Simulation summary

crystal  space group  method  result  expt.
SrB<sub>6</sub>  Pm-3m  HSEsol  a-axis lattice constant 4.166 Å  a = 4.193 Å
BiCdO2Cl  P21/m  r²SCAN0  a-axis lattice constant 6.104 Å; length of lattice vector b 4.111 Å; lattice constant c 7.584 Å; unit-cell angle β 100.86 °  a = 7.588, b = 4.14, c = 6.059 Å (293 K, powder X-ray diffraction, on the paper's own axes)
LaPO<sub>4</sub>  P2<sub>1</sub>/c  r²SCAN0  a-axis lattice constant 6.485 Å; length of lattice vector b 7.067 Å; lattice constant c 8.261 Å; unit-cell angle β 126.42 °  a = 6.839, b = 7.075, c = 6.508 Å (monazite, P21/n setting, powder XRD, on the paper's own axes)
Ni<sub>3</sub>P  I-4  B3LYP  a-axis lattice constant 8.994 Å; lattice constant c 4.382 Å  a = 8.951, c = 4.386 Å (schreibersite-type tetragonal, single crystal, 298 K, single-crystal X-ray diffraction)
wadeite-type K<sub>2</sub>Si<sub>4</sub>O<sub>9</sub>  -  B3LYP  a-axis lattice constant 6.690 Å; lattice constant c 9.578 Å  a = 6.612, c = 9.51 Å (high-pressure phase K2SiSi3O9)
chalcopyrite CuFeS<sub>2</sub>  -  PBEsol  a-axis lattice constant 5.160 Å; lattice constant c 10.162 Å  a = 5.289, c = 10.423 Å (chalcopyrite)
alpha-Zn3P2  P42/nmc  revTPSS  a-axis lattice constant 8.007 Å; lattice constant c 11.255 Å  a = 8.113, c = 11.47 Å (tetragonal, Zn3P2 type (D5_9), single crystal, single-crystal X-ray diffraction)
PbBiO2Cl  Cmcm  r²SCAN0  a-axis lattice constant 5.613 Å; length of lattice vector b 12.476 Å; lattice constant c 5.550 Å  a = 5.627, b = 12.425, c = 5.575 Å (diffraction, on the paper's own axes)